First-principles data

rSCAN gives hexagonal TiB<sub>2</sub> a DOS within ~0.4 eV of E<sub>F</sub> of 0.136 states/eV per atom.
PBEsol+SOC gives Ti<sub>3</sub>Co<sub>2</sub>Cu (space group P4/mmm, no. 123) a DOS within ~0.4 eV of E<sub>F</sub> of 1.239 states/eV per atom, a maximum local spin moment of 0.446 μ_B and a largest magnitude of the atomic orbital moment μ<sub>L</sub> of 0.022 μ_B.
PBEsol predicts that ordered WNi<sub>3</sub>Mg<sub>1.5</sub>Zn<sub>0.5</sub> (space group I4mm, no. 107) has a DOS within ~0.4 eV of E<sub>F</sub> of 0.541 states/eV per atom, a Hill-averaged shear modulus G<sub>H</sub> of 76.73 GPa, an isotropic Young's modulus in the Voigt–Reuss–Hill (VRH) scheme of 196.6 GPa, a highest Γ-point phonon frequency of the simulation cell of 396.8 1/cm, an energy relative to the composition-weighted average of WNi<sub>3</sub>Zn<sub>2</sub> and WNi<sub>3</sub>Mg<sub>2</sub> in their P4/mmm forms of -7.931 meV per atom and a Poisson's ratio ν<sub>H</sub> in the Hill approximation of 0.281.
r²SCAN+D3(BJ) predicts that TiRe<sub>3</sub>S<sub>6</sub>Te<sub>2</sub> (space group P3m1, no. 156) has a DOS within ~0.4 eV of E<sub>F</sub> of 0.606 states/eV per atom, a spin polarisation in the vicinity of the Fermi level of 13.33 % and a maximum local spin moment of 0.528 μ_B.
LDA predicts that Fe3Ge (space group Pm-3m) has a DOS within ~0.4 eV of E<sub>F</sub> of 1.115 states/eV per atom, a spin polarisation in the vicinity of the Fermi level of -50.14 % and a maximum local spin moment of 2.000 μ_B. Measurements on Fe3Ge (Pm-3m) find an ordered moment of 2.2 μB (for Fe, by magnetisation measurements).
r2SCAN predicts that Ta<sub>2</sub>CN (space group Amm2, no. 38) has a DOS within ~0.4 eV of E<sub>F</sub> of 0.301 states/eV per atom.
r²SCAN+SOC gives Hf5Zn (space group P4/mmm) a DOS within ~0.4 eV of E<sub>F</sub> of 1.004 states/eV per atom.
r2SCAN predicts that Mg<sub>2</sub>NbPb (space group C2/m, no. 12) has a DOS within ~0.4 eV of E<sub>F</sub> of 0.584 states/eV per atom and a highest Γ-point phonon frequency of the simulation cell of 290.6 1/cm.